[HSE06@PBE] rhombohedral LaAgO₂ [R-3m, rhombohedral]: calculated E_g = 4.3 eV
[DFT-PBEsol] tetragonal CsAgF₃(100) surface [I4/mcm, tetragonal], 6.3 Å film: calculated E_g = 0.0 eV
[RPBE] orthorhombic PdCuSn₂(010) surface [Pnnm, orthorhombic], 7.0 Å film: calculated E_g = 0.0 eV
[PBE0@PBE] K4HgAs2 [R-3m]: calculated E_g = 2.0 eV
[GLLB-SC] trigonal Zn₂SeTe(11-20) surface [P3m1, trigonal], 6.2 Å film: calculated E_g = 3.6 eV; vs experiment: bulk ZnSe0.5Te0.5 (alloy, F-43m): band gap = 2.12 eV
[DFT-r2SCAN] orthorhombic NaLaZr₂O₆ [Cmmm, orthorhombic]: calculated E_g = 3.2 eV
[HSE06@PBE] ilmenite-type zinc metastannate [R-3, rhombohedral]: calculated E_g = 3.0 eV; vs experiment: band gap = 3.7 eV (powder, optical absorption)
[DFT-PBEsol] orthorhombic Ta₃Ge₄Si₂(001) surface [C222, orthorhombic], 13.4 Å film: calculated E_g = 0.0 eV
[HSE03] rhombohedral ScSbSeTe₂ [R3m, rhombohedral], two-dimensional crystal, 2 layers: calculated E_g = 0.6 eV
[r2SCAN+rVV10] polar orthorhombic zirconium dioxide(100) surface, 5.3 Å film (remark: doubtful: the cells may differ in a second way, such as a distortion that only some of them made, so their differences needn't come from the stated change): calculated E_g = 4.2 eV; vs experiment: bulk ZrO2 (P21/c): band gap = 5.5 eV
[PBEsol+D3(BJ)] BeCl2 [P-3m1], sheet, 3 layers: calculated E_g = 5.7 eV
[HSE06@PBE] tetragonal lithium metaborate (LiBO₂) [I-42d, tetragonal], (110) facet, 4.5 Å film: calculated E_g = 6.7 eV; vs experiment: bulk LiBO2 (P21/c): optical gap = 7.56 eV (vacuum-UV transmission cutoff)
[HSE06@PBE] cubic KNaTaNbO₆ [F-43m, cubic]: calculated E_g = 3.7 eV
[DFT-PBEsol] cubic barium chloride: calculated E_g = 5.5 eV
[HSE06@PBE] rock-salt YN [Fm-3m]: calculated E_g = 1.2 eV; vs experiment: band gap = 1.5 eV
[DFT-r2SCAN] KCoMnAs2 [I-4m2], (100) surface, 7.6 Å film (remark: doubtful): calculated E_g = 0.0 eV
[PBE+D3(BJ)] rhombohedral GeCr₂SiTe₆ [R3, rhombohedral], two-dimensional crystal, 1 layer: calculated E_g = 0.3 eV
[DFT-PBE] cubic calcium fluoride (CaF₂) [Fm-3m, cubic], (111) facet, 18.8 Å film: calculated E_g = 6.8 eV; vs experiment: bulk CaF2 (Fm-3m): band gap = 12.0 eV
[DFT-PBE] rhombohedral ScZnInO₄(11-20) surface [R3m, rhombohedral], 8.6 Å film: calculated E_g = 1.7 eV
[DFT (LDA)] rhombohedral CdPb(11-20) surface [R-3m, rhombohedral], 11.8 Å film: calculated E_g = 0.0 eV
[HSE06@PBE] monoclinic Al₄P₂AsSb(010) surface [Cm, monoclinic], 8.1 Å film: calculated E_g = 1.8 eV
[DFT-HSE06] In2Ga2P3As [R3m], (11-20) surface, 10.2 Å film: calculated E_g = 1.6 eV
[DFT-r2SCAN] tetragonal LaPtGe(110) surface [I4₁md, tetragonal], 7.6 Å film: calculated E_g = 0.0 eV; vs experiment: bulk LaPtGe (I41md): band gap = 0 eV (a metal, no gap)
[DFT-PBEsol] trigonal SnGe₂(11-20) surface [P3m1, trigonal], 4.2 Å film, hydrogen-capped: calculated E_g = 1.6 eV